Calculated properties

AlIn$_{2}$ScN$_{4}$ [Cm] by PBE -> ρ$_{calc}$ 5.220 g/cm3, nearest-neighbor distance averaged over all atoms 2.020 Å, length of lattice vector a 12.56 Å, cell parameter along the b axis 3.451 Å, c 5.959 Å, cell angle beta (conventional cell) 118.3 deg
Mg4CuO5 [I4/m] by PBE -> ρ$_{calc}$ 4.148 g/cm3, nearest-neighbor distance averaged over all atoms 2.108 Å, length of lattice vector a 6.747 Å, c 4.235 Å, average nearest-neighbor distance at the 6-coordinate Cu site 2.152 Å
mercuric oxide [P6$_{3}$mc] by PBE -> ρ$_{calc}$ 9.671 g/cm3, nearest-neighbor distance averaged over all atoms 2.276 Å, length of lattice vector a 3.817 Å, c 5.896 Å, shortest Hg nearest-neighbor distance 2.276 Å [lab value: HgO (Pnma): density 11.2 g/cm³ (298 K)]
Li3Cl2F [I4/mmm] by PBEsol -> ρ$_{calc}$ 2.161 g/cm3, nearest-neighbor distance averaged over all atoms 2.110 Å, length of lattice vector a 3.425 Å, c 14.51 Å, first-shell ⟨d⟩ at the Li site 2.266 Å
FeSi-type cobalt monosilicide by PBEsol -> ρ$_{calc}$ 6.790 g/cm3, nearest-neighbor distance averaged over all atoms 2.305 Å, length of lattice vector a 4.399 Å, average nearest-neighbor distance at the 7-coordinate Co site 2.357 Å [lab value: density 6.57 g/cm³, a = 4.447 Å (FeSi type (B20), X-ray diffraction)]
NaCl-type cadmium selenide by PBEsol -> ρ$_{calc}$ 7.128 g/cm3, nearest-neighbor distance averaged over all atoms 2.814 Å, length of lattice vector a 5.629 Å, average nearest-neighbor distance at the 6-coordinate Cd site 2.814 Å [lab value: CdSe (P63mc): density 5.74 g/cm³ (300 K)]
NaSe$_{2}$NbO$_{7}$ [Cmcm] by r2SCAN+D3(BJ) -> ρ$_{calc}$ 4.274 g/cm3, nearest-neighbor distance averaged over all atoms 1.811 Å, length of lattice vector a 10.85 Å, cell parameter along the b axis 7.585 Å, c 7.283 Å, average nearest-neighbor distance at the 4-coordinate Na site 2.393 Å
GeBiSbTe4 [I-4m2] by PBEsol -> ρ$_{calc}$ 6.933 g/cm3, nearest-neighbor distance averaged over all atoms 2.985 Å, length of lattice vector a 6.065 Å, c 11.90 Å, first-shell ⟨d⟩ at the Te site 3.032 Å
GaInSb$_{2}$ [P3m1] by PBEsol -> ρ$_{calc}$ 5.626 g/cm3, nearest-neighbor distance averaged over all atoms 2.698 Å, length of lattice vector a 4.454 Å, c 7.355 Å, average nearest-neighbor distance at the 4-coordinate Sb site 2.739 Å
InB$_{3}$N$_{4}$ [Pmm2] by PBE+D3(BJ) -> ρ$_{calc}$ 3.778 g/cm3, nearest-neighbor distance averaged over all atoms 1.491 Å, length of lattice vector a 2.654 Å, cell parameter along the b axis 6.088 Å, c 5.530 Å, average nearest-neighbor distance at the 3-coordinate In site 1.987 Å
AsSi$_{2}$TaO$_{8}$ [I-4m2] by PBE -> ρ$_{calc}$ 5.622 g/cm3, nearest-neighbor distance averaged over all atoms 1.721 Å, length of lattice vector a 6.591 Å, c 5.983 Å, average nearest-neighbor distance at the 8-coordinate As site 2.247 Å
ruthenium monosilicide [P6$_{3}$/mmc], wurtzite starting geometry by r2SCAN -> ρ$_{calc}$ 6.396 g/cm3, nearest-neighbor distance averaged over all atoms 2.332 Å, length of lattice vector a 4.039 Å, c 4.746 Å, shortest Ru nearest-neighbor distance 2.332 Å [lab value: RuSi (FeSi type, P213): density 8.25 g/cm³]
orthorhombic ZnSnN2 [Pna21] by r2SCAN -> ρ$_{calc}$ 6.517 g/cm3, nearest-neighbor distance averaged over all atoms 2.051 Å, length of lattice vector a 5.854 Å, cell parameter along the b axis 6.738 Å, c 5.480 Å, shortest Sn nearest-neighbor distance 2.061 Å [lab value: ZnSnN2 (Pna21): a = 5.954 Å (film, synchrotron XRD, on the paper's own axes)]
AlY$_{3}$O$_{6}$ [R3] by PBE -> ρ$_{calc}$ 5.021 g/cm3, nearest-neighbor distance averaged over all atoms 2.052 Å, length of lattice vector a 5.566 Å, c 14.41 Å, average nearest-neighbor distance at the 6-coordinate Y site 2.298 Å
RhSbO$_{4}$ [I4$_{1}$md] by r2SCAN -> ρ$_{calc}$ 7.141 g/cm3, nearest-neighbor distance averaged over all atoms 1.985 Å, length of lattice vector a 6.553 Å, c 6.252 Å, average nearest-neighbor distance at the 6-coordinate Sb site 1.994 Å
Pb3HfTi2O9 [Cm] by PBEsol -> ρ$_{calc}$ 8.898 g/cm3, nearest-neighbor distance averaged over all atoms 2.022 Å, length of lattice vector a 9.975 Å, cell parameter along the b axis 5.612 Å, c 6.935 Å, cell angle beta (conventional cell) 91.34 deg